LiAsTeO6 (R3) by DFT-HSE06 => calculated energy gap 3.2 eV
Ti₄NiCd₄(110) surface (I4/mmm) by DFT-r2SCAN => meta-GGA (r2SCAN) adsorption energy for *O -2.44 eV
PaPo2 (P-3m1) by r2SCAN+D4 => E_f -0.7 eV atom⁻¹
WRu₃ (P6̄m2) by DFT-r2SCAN => bulk modulus K 328 GPa
Bi2BeV2O9 (Cmc21) by r2SCAN+rVV10 => E_f -2.1 eV atom⁻¹
In₂AsTe (P3̄m1) by r2SCAN+rVV10 => volume per atom 32 A^3/atom
ReB2-type MnB2 (P63/mmc) by DFT-r2SCAN => largest atomic magnetic moment 0.63 Bohr magnetons, μ0M 0.00 T, magnitude of the spin polarisation P at the Fermi energy 0.00 %, energy of the lowest non-ferromagnetic order relative to the ferromagnetic state -12 meV per magnetic atom; vs measured: MnB2 (P6/mmm): ordered moment = 2.6 μB (powder, for Mn, neutron diffraction), saturation moment per atom = 0.19 μB (per Mn atom, corrected for Mn3B4 impurity)
TiHg₂(107) surface (I4/mmm) by DFT-r2SCAN => work function Φ 4.1 eV
Ta₄C₃N (Pm3̄m) by DFT-r2SCAN => G 213 GPa, elastic modulus (E) 530 GPa
Rb₂AlO(BO₃) (P6̄) by DFT-r2SCAN => E_f -2.5 eV atom⁻¹
BaZr₄N₆ (C2/c) by DFT-r2SCAN => G 49 GPa, elastic modulus (E) 132 GPa
NaLa2CoO6 (P21/c) by DFT-HSE06 => calculated energy gap 2.2 eV
Cu₁₁ZnGa₄ (Pmm2) by DFT-r2SCAN => volume per atom 12 A^3/atom
La₁₁TcTe₁₁S₆I (Cm) by r2SCANh (remark: the magnetic order is undecided) => net magnetization 0.0 μB per atom
In₃Te₂Se(112) surface (I4/mmm) by r2SCAN+rVV10 => specific surface energy 0.4 J m-2
Zn₂OSe (I4̄2d) by DFT-HSE06 => calculated direct gap Eg^dir 1.76 eV, calculated Eg (with SOC) 1.75 eV, volumetric mass density 5.63 g cm⁻³, decomposition energy ΔEd (compound minus competing phases) 110 meV/atom
CdGaPS (R3m) by r2SCAN+rVV10 => G 34 GPa, elastic modulus (E) 88 GPa
SnOF₂(100) surface (Pnma) by r2SCAN+rVV10 => E_vac − E_VBM 10.0 eV
Ti₂HgO (P3̄m1) by DFT-r2SCAN (remark: the magnetic order is undecided) => net magnetization 0.0 μB per atom
Ba2AuI3 (P21/m) by r2SCANh => E_f -1.8 eV atom⁻¹
Ti₃AlC(100) surface (Pm3̄m) by DFT-r2SCAN => molecular H₂O adsorption energy (DFT, r2SCAN) -0.94 eV
Sr₂SnSiN₄ (P2₁) by DFT-r2SCAN => net magnetization 0.0 μB per atom
Be₂SiS₂Br₄ (Ibam) by HISS => calculated electronic band gap at the HISS level 5.14 eV, calculated smallest vertical gap relative to the band gap Eg, both from HISS 0.38 eV
Cu₂InGaPb₄ (Ima2) by DFT-r2SCAN => bulk modulus K 54 GPa
Cu₂V₂O₇ (Cmcm) by r2SCAN+U+rVV10 => E_f -1.7 eV atom⁻¹
Ba₂MgUO₆ (Fm3̄m) by DFT-r2SCAN => calculated energy gap 2.3 eV
Mg₁₅Be₃Al₂ (P6̄m2) by DFT-r2SCAN => E_f 0.2 eV atom⁻¹
Sr₃La₂Co₄FeO₁₅ (R3m), neutral oxygen vacancy defect (VO), O-rich conditions by DFT-r2SCAN => energy of formation 1.4 eV
Y₃Co (Pnma), double counting: fixed, kelvin: 600 by r2SCAN+DMFT at 600 K with a fixed double counting, paramagnetic => band gap of the paramagnetic state from DMFT 0.0 eV, DMFT quasiparticle mass enhancement m*/mb 1.05, linear specific-heat coefficient γ (DMFT, per f.u.) 11.1 mJ/(mol K²), maximum persistent local magnetic moment along one axis in the paramagnetic state (DMFT) 0.09 Bohr magnetons, largest equal-time local moment ⟨m_z²⟩^(1/2) from dynamical mean-field theory (DMFT) 1.38 Bohr magnetons; vs measured: Y3Co (Pnma): band gap = 0 eV (a metal, no gap)
Ga4Se3S (P3m1) by the study of doping limits (r2SCAN+rVV10, against HSE06's band edges) => EF − EV at the p-type doping limit -0.79 eV
Cs₃BiS₄ (Pnma) by DFT-r2SCAN => bulk modulus K 14 GPa
KZr₂Se₄ (P2₁/m) by r2SCAN+rVV10 => volumetric mass density 4.48 g cm⁻³, decomposition energy ΔEd (compound minus competing phases) -21 meV/atom, E_coh per atom 5.02 eV atom⁻¹, Fermi-level density of states 0.37 per eV per atom